Calculated properties

According to WC, bcc Li (started as bcc) has an average DOS within approximately ±0.4 eV of the Fermi level of 0.479 states/eV per atom, a direction-averaged ωp of 6.730 eV and a mean ρ0 × λ over crystal directions of 9.429 10⁻¹⁶ Ω m². In experiments on it, the plasma energy is 6.4 eV (Drude fit to optical data).